We ran rev-vdW-DF2 on a (010) slab of MgO4Os (space group Cmmm) (9.7 Å thick film) (remark: doubtful: it includes the strain energy of another functional's geometry) and found that its surface energy is 0.89 J/m².

When the (001) surface of YP5 (space group P21/m) (15.5 Å film) is calculated with LDA, the work function is 4.10 eV.

We ran PBEsol on a neutral As interstitial in In4Al3AsSb6 (space group Cm) (42-atom cell, from the pure elements) and found that its defect formation energy is 1.69 eV.

We ran r2SCAN+SOC on Ir3V (space group Pm-3m) and found that its density of states within about 0.4 eV of the Fermi level is 0.614 states/eV per atom.

When a (110) slab of FeTa (space group Pm-3m) (6.4 Å thick film) is calculated with EAM (force field), the surface energy is 2.35 J/m².

We ran vdW-DF-C09 on a (10-11) slab of Rh3Sn4 (space group R-3m) (7.0 Å thick film) and found that its work function is 4.28 eV.

When the point defect Ru_Mo in MoP (space group P-6m2) (1 of 27 replaced) is calculated with BLYP (remark: doubtful: it includes the strain energy of another functional's geometry), the substitution energy is 0.78 eV.

When Cu2Pt3W (space group P4/mmm) is calculated with PET-OMat-S (machine-learned potential), the energy of formation is -0.22 eV per atom.

We ran MACE-MPA-0 (machine-learned potential) on PdAg4Zn5 (space group P4/mmm) and found that its lowest optical phonon at the zone centre (negative if imaginary) is 44.48 cm⁻¹.

We ran TM on B2 BeCu and found that its volume is 9.4 Å³ per atom. In experiments on it, the volume is 9.82 Å³/atom (diffraction).

We ran PBEsol on Ba3Zn2Ge2 (space group Immm) and found that its volume is 29.6 Å³ per atom.

We ran HISS on a (10-11) slab of AlTi (space group R-3m) (10.0 Å thick film) and found that its work function is 4.29 eV.